[r²SCAN] Fe6LiGe5 (R-3m): bulk modulus = 115 GPa
[r²SCAN] defect chalcopyrite zinc selenogallate (I-4): bulk modulus = 44 GPa; vs experimental value: ZnGa2Se4 (defect stannite, I-42m): bulk modulus 47 GPa (powder, 300 K, high-pressure X-ray diffraction)
[r²SCAN] SrLi2SiTe4 (I-42m): bulk modulus = 29 GPa
[r²SCAN] ordered Ge0.5Si0.5O2 (C2221): bulk modulus = 19 GPa
[r²SCAN] Zn4Rh3Ni (P4/mmm): bulk modulus = 189 GPa
[r²SCAN] PtBa2H6 (Cmce): bulk modulus = 39 GPa
[r2SCAN+U] Cr10SrO15 (Cmce): bulk modulus = 174 GPa
[r2SCAN+rVV10] InCdAgS3 (Cc): bulk modulus = 61 GPa